PET-MAD-S 1.6 (machine-learned potential) run on Ga4Sb2AsP [P-42m] finished: volume = 25.0 Å^3/atom
PBEsol run on ZrO2 [Pca21] finished: volume = 11.2 Å^3/atom; vs experiment: volume 11.28 Å³/atom (diffraction)
MS2 run on TaNbP2 [P4/mmm] (remark: doubtful) finished: density of states within about 0.2 eV of the Fermi energy = 0.733 states/eV per atom, mean Fermi velocity ⟨vF⟩ = 6.230 10⁵ m/s
r2SCAN run on SnO [Pmn21] (remark: doubtful: it includes the strain energy of another functional's geometry) finished: formation energy per atom = -1.33 eV per atom; vs experiment: SnO (P4/nmm): formation enthalpy -68.4 kcal/mol, or -1.48 eV/atom (single crystal, 298 K)